Computed values

Crystal  Symmetry  System  Method  Remark  Result  lab value
MgZnS2  Pna21  temperature: 900, bands: hse06, carriers: holes, doping: 19  perturbation theory (r²SCAN)  -  electronic permittivity, as AMSET was given it 4.5  -
rhombohedral aluminium monotelluride (AlTe)  R-3m, #166  -  G₀W₀@r²SCAN (with r²SCAN's spin-orbit coupling added)  -  calculated least direct gap by G0W0 with spin-orbit coupling 2.78 eV; calculated excess of the least direct gap over the band gap by G0W0 with spin-orbit coupling 1.13 eV  -
orthorhombic AlSc3O6  Cmc2_1, #36  -  HSE06  -  calculated least direct gap 6.03 eV; density 3.95 g/cm³; energy above competing phases 80 meV/atom  -
rhombohedral Bi2CaTe4  R-3m, #166  -  r²SCAN+rVV10  -  shear modulus 19 GPa; Young's modulus 47 GPa  -
orthorhombic Rb6Si10O23  Amm2, #38  (0 1 0) surface  r²SCAN  perhaps lowered by a distortion  surface energy 1.26 J/m²  -
tetragonal Pt4Ni5  I4/mmm, #139  (2 1 1) surface  r²SCAN  -  work function 4.77 eV  -
PbTi2O6  C2/m  -  Meep, on r²SCAN with the gap of HSE06  -  efficiency of a flat lens's zone at 633 nm 60.3 %  -
Sc3CuSi2  Pnma  -  r²SCAN+rVV10, from the optical spectrum  -  plasma energy of the free electrons 1.88 eV  -
tetragonal Ga4RhNi3  P4/mmm, #123  -  GGA-PBEsol  -  bulk modulus 185 GPa  -
tetragonal ordered AlSb0.75As0.25  I-42m, #121  -  G₀W₀@r²SCAN (with r²SCAN's spin-orbit coupling added)  -  calculated least direct gap by G0W0 with spin-orbit coupling 1.75 eV; calculated excess of the least direct gap over the band gap by G0W0 with spin-orbit coupling 0.04 eV  -
orthorhombic Ba3ScCO3F7  Cmcm, #63  (2 0 1) surface  r²SCAN+rVV10  -  surface energy 0.65 J/m²  -
cubic potassium hexachlorotellurate(IV)  Fm-3m, #225  -  r²SCAN+rVV10  -  shear modulus 9 GPa; Young's modulus 24 GPa  -
λ-lanthanum orthoborate  -  -  r²SCAN+rVV10  -  calculated least direct gap 5.35 eV  -
CdI2-type magnesium dibromide  P-3m1, #164  -  r²SCAN with the gap of HSE06, with independent particles  -  highest principal refractive index at 1310 nm 1.87  -
orthorhombic GaCuSeS  I2_12_12_1, #24  -  HSE06 with spin-orbit coupling where it matters, at 300 K  -  density-of-states mass of the holes in HSE06 0.78 mₑ  -
cubic Fe4CoZnO8  F-43m, #216  -  Boltzmann equation in the hybrid HSE06  without scattering by spins  ratio of the best direction's lattice thermal conductivity to the worst's at 300 K by the Boltzmann equation in HSE06 1.00; lattice thermal conductivity in its worst direction at 300 K by the Boltzmann equation in HSE06 18.89 W/(m K); mean lattice thermal conductivity in HSE06 at 300 K 18.89 W/(m K)  -
CaO  Pm-3m  -  PBE0  -  calculated least direct gap 5.57 eV; density 3.79 g/cm³; energy above competing phases 499 meV/atom  CaO (Fm-3m): smallest direct gap 7.08 eV (assigned to Γ though others put the least direct gap at X, at an unstated temperature); CaO (lime, cubic, Fm-3m): density 3.32 g/cm³
orthorhombic TlTeF5  Pnma, #62  (0 0 1) surface  r²SCAN+rVV10  -  surface energy 0.24 J/m²  -
BaZr(BO3)2  R-3c  -  the Bethe-Salpeter equation (on r²SCAN's bands)  -  binding energy of the lowest singlet exciton by the Bethe-Salpeter equation 1.153 eV; height of the first bright exciton above the lowest singlet 378 meV; separation of the lowest singlet from the first that isn't dark 378 meV; total oscillator strength of the first bright exciton 0.23 per nm³; best-polarised oscillator strength of the first bright exciton 0.3 per nm³; height of the lowest singlet exciton above the lowest triplet 64.5 meV  -
orthorhombic AuLa3O  Pnma, #62  -  r²SCAN  -  shear modulus 25 GPa; Young's modulus 66 GPa  -
cubic TlPd6Mg  Fm-3m, #225  -  r²SCAN  -  mean ε2 of the transitions between bands from 800 to 2500 nm 41.7; mean absorption of a small sphere in water from 700 to 1350 nm 5.4 μm² per μm³; mean absorption of a small sphere in water from 400 to 700 nm 17.9 μm² per μm³  -
triclinic CuWO4  P-1  -  Boltzmann equation in r²SCAN+U  -  share of the lattice thermal conductivity that is tunnelling between modes at 300 K by the Boltzmann equation in r2SCAN+U 4.65 %; mean width of the phonons, as a share of their frequency, at 300 K by the Boltzmann equation in r2SCAN+U 1.73 %  -
TbB2  P6/mmm  -  r²SCAN  -  density 8.13 g/cm³; energy above competing phases 17 meV/atom; states at Fermi level 0.30 per eV per atom  density 8.34 g/cm³ (AlB2 type, calculated from lattice constants)
tetragonal Bi2Sr4O  I4mm, #107  -  r²SCAN  -  volume 31.8 Å³ per atom  -